Simulation summary

compound & symmetry & system & method & remark & result & measured \\
\hline
rhombohedral Mg$_{2}$HgZn$_{2}$Se$_{5}$ & R3m, No. 160 & - & rMGGAC & - & calculated smallest direct gap 1.779 eV & - \\
Mg3Au2In & P4/mmm & - & DFT-LDA & - & bulk modulus 75 GPa & - \\
rhombohedral ZnCN$_{2}$ & R$\bar{3}$m, No. 166 & - & DFT-LDA & - & electron effective mass 0.66 m_e & - \\
reidite (ZrSiO4) & I41/a & - & GGA-PBEsol & - & volume 9.8 Å³/atom & volume 10.09 Å³/atom (diffraction) \\
trigonal CrNiSe$_{2}$ & P$\bar{3}$1m, No. 162 & - & r²SCAN & not the ground state; doubtful & elastic constant C44 -63.40 GPa; largest spin moment on one atom 3.600 μB & - \\
orthorhombic Cu$_{2}$ZnSiS$_{4}$ & - & +0.75% strain applied along the [001] axis & r²SCAN & - & energy relative to the unstrained cell 0.468 meV/atom; uniaxial stress, positive in tension 1.123 GPa & - \\
rhombohedral GaAlSb$_{2}$ & R3m, No. 160 & biaxially strained by +2.4% in the (0001) plane & r²SCAN & doubtful: the gap is so narrow that the bands may be crossed or inverted & calculated smallest direct gap 0.130 eV & - \\
orthorhombic Au$_{2}$HgSiS$_{2}$Se$_{2}$ & Fmm2, No. 42 & - & GGA-PBEsol & - & lowest optical phonon at the zone centre (negative if imaginary) -27.93 cm⁻¹ & - \\
L21 FeCo$_{2}$Ga & - & biaxially strained by +2.4% in the (001) plane & r2SCAN+SOC & - & magnetic moment 1.31 μB/atom & unstrained FeCo2Ga (Fm-3m): saturation moment per atom 1.26 μB \\
rhombohedral MgCN$_{2}$ & R$\bar{3}$m, No. 166 & - & rMS-RPBEl & - & volume 11.3 Å³/atom & - \\
orthorhombic CoSi & Pnma, No. 62 & - & DFT-LDA & - & volume 11.1 Å³/atom & - \\
CaTlInBr2Cl2 & Cm & - & DFT-LDA & doubtful: it relaxed to a cell whose proportions differ from the given one's by over 8% & volume 27.4 Å³/atom & - \\
trigonal CaRu$_{2}$O$_{6}$ & P$\bar{3}$1m, No. 162 & - & PBEsol+SOC & - & calculated band gap 0.00 eV & - \\
orthorhombic NbRuIrCu & Pmmm, No. 47 & - & HSE & - & density of states within about 0.2 eV of the Fermi level 0.664 states/eV per atom; mean Fermi velocity 3.745 10⁵ m/s; shear modulus (Hill average) 110.7 GPa; Young's modulus (Hill average) 291.9 GPa; Poisson's ratio (Hill average) 0.319; longitudinal speed of sound in a polycrystal 5.589 km/s & - \\
orthorhombic Hf$_{2}$CrN$_{3}$ & Immm, No. 71 & - & OFR2 & doubtful: it includes the strain energy of another functional's geometry & formation energy -1.56 eV/atom & - \\
orthorhombic Co$_{2}$C & Pnnm, No. 58 & -1.2% strain applied along the [100] axis & r2SCAN+rVV10 & - & volume 8.8 Å³/atom & unstrained Co2C (Pnnm): volume 9.38 Å³/atom (diffraction) \\